DFT (r2SCAN) predicts that Si3B4 [P-1] has a calculated density of 2.36 g/cm^3, a formation energy with respect to competing phases of 79 meV/atom, an energy of cohesion of 5.49 eV atom⁻¹ and a DOS(EF) of 0.16 per eV per atom.
DFT (r2SCAN) gives AlSeF7 [Cc] a calculated density of 3.07 g/cm^3, a formation energy with respect to competing phases of 54 meV/atom and an energy of cohesion of 4.03 eV atom⁻¹.
DFT (r2SCAN) gives a (11-24) slab of BaGeIrO6 [P-31c] an ionization potential of 5.54 eV.
r2SCAN+U predicts that La2NiInO6 [Pmn21] has a calculated density of 7.11 g/cm^3, a formation energy with respect to competing phases of 31 meV/atom and a DOS(EF) of 0.11 per eV per atom.
r2SCAN+U gives monoclinic wolframite-type CuWO4 [P2/c] an atomic volume of 10.9 A^3/atom. As measured, CuWO4 (P-1) has a volume of 11.10 Å³/atom (diffraction).
DFT (r2SCAN) gives Al3Sn2F17 [Cm] a magnetic moment of 0.00 μ_B/atom.
r2SCAN+U predicts that Fe2IrO6 [P-31m] has an atomic volume of 10.1 A^3/atom.
r2SCAN+rVV10 predicts that CuZnCoFeS4 [P-4m2] has an atomic volume of 17.8 A^3/atom.
DFT (r2SCAN) predicts that MgSiO3 [Cmme] has a bulk modulus of 132 GPa. In the lab, MgSiO3 (Ca-poor pyroxene) shows a bulk modulus of 108 GPa (adiabatic).
r2SCAN+U gives Cu3MgSi4O12 [Pmma] an atomic volume of 11.4 A^3/atom.
r2SCAN+rVV10 predicts that Cr4Pd [I4/m] has a magnetic moment of 0.00 μ_B/atom.
DFT (r2SCAN) predicts that Co4NiRh [P-6] has a calculated density of 9.75 g/cm^3, a formation energy with respect to competing phases of 20 meV/atom, an energy of cohesion of 4.84 eV atom⁻¹ and a DOS(EF) of 0.77 per eV per atom.
r2SCAN+rVV10 predicts that Sb2Se2S [Pnma] has a ΔHf of -0.29 eV atom⁻¹.
r2SCAN+rVV10 predicts that Sc2SiTe5 [P-1] has a calculated density of 5.16 g/cm^3, a formation energy with respect to competing phases of 108 meV/atom, an energy of cohesion of 4.07 eV atom⁻¹ and a DOS(EF) of 0.04 per eV per atom.
DFT (r2SCAN) gives a (001) slab of Ba4Mn6BiSbAs6 [P4mm] a surface formation energy of 0.72 J m-2.
r2SCAN+U gives GeVO4 [Cmmm] a shear modulus of 146 GPa and a modulus of elasticity of 370 GPa.
r2SCAN+rVV10 gives VSe2 [Pa-3] a magnetic moment of 1.00 μ_B/atom.
r2SCAN+U predicts that Fe5AlMo2O12 [R3] has a calculated bandgap energy of 0.33 eV.
r2SCANh predicts that CuAl2PN4 [I-42m] has a ΔHf of -1.04 eV atom⁻¹.
DFT (r2SCAN) gives antifluorite Ca2Si a calculated density of 1.96 g/cm^3, a formation energy with respect to competing phases of -43 meV/atom and an energy of cohesion of 3.49 eV atom⁻¹. As measured, Ca2Si (Pnma) has a density of 2.12 g/cm³ (X-ray density).
PBEsol+DMFT at 600 K with a fixed double counting, paramagnetic predicts that V9InSn2 [P-3c1] (double counting: fixed, bands: pbesol, kelvin: 600) has a DMFT bandgap Eg in the PM phase of 0.0 eV, a DMFT mass enhancement 1/Z of 1.39, a linear specific-heat coefficient γ (DMFT, per f.u.) of 59.6 mJ/(mol K²), a maximum persistent local moment μ_loc (one Cartesian component, paramagnetic DMFT) of 0.41 μB and a largest instantaneous local magnetic moment along one axis from DMFT of 1.95 μB.
BEEF-vdW gives Sc12Co7B16 [P6/mmm] (compare: mixture) an energy of formation ΔEf at the BEEF-vdW level of -0.593 eV atom⁻¹, a BEEF-vdW ensemble standard deviation of the formation energy of 0.077 eV atom⁻¹, a spread of ΔE = E − E(competing-phase mixture) of 10 meV/atom and a fraction of the ensemble in which it is lower in energy than the mixture of competing phases of 0.00 %.
hybrid DFT (HSE06) predicts that Cs2MnCl7 [I4/mmm] has a calculated smallest valence-to-conduction band separation at the same k-point of 2.77 eV, a calculated density of 2.92 g/cm^3 and a formation energy with respect to competing phases of 45 meV/atom.
DFT (r2SCAN) predicts that NaBa3Co4N4 [Pma2] has a max. atomic moment of 1.66 μB and a saturation magnetisation μ_0M_s of 0.00 T.
DFT (r2SCAN) gives CaLa2ZrSe6 [P2_1/c] an atomic volume of 27.6 A^3/atom.
r2SCAN+rVV10 predicts that HfTa2O7 [P2_12_12_1] has a magnetic moment of 0.00 μ_B/atom.
DFT (r2SCAN) predicts that CdTiN2 [Pna21] has a magnetic moment of 0.00 μ_B/atom.
r2SCAN+U gives Li3Mg2Mo3O8 [I2_13] a calculated density of 5.08 g/cm^3 and a formation energy with respect to competing phases of 38 meV/atom.
DFT (r2SCAN) predicts that a (100) slab of CoSi [P2_1/c] (no spin) has a surface formation energy of 2.11 J m-2.
DFT (r2SCAN) predicts that ZrMnBe2B2 [P-3m1] has a calculated bandgap energy of 0.00 eV.
r2SCAN+rVV10 gives ZrO2 [P42/nmc] a ΔHf of -3.78 eV atom⁻¹. Experimentally, ZrO2 (phase not stated) has a formation enthalpy of -1086 kJ/mol, or -3.751 eV/atom (298 K).
DFT (r2SCAN) gives CaAl2Se4 [R-3m] a ΔHf of -1.31 eV atom⁻¹.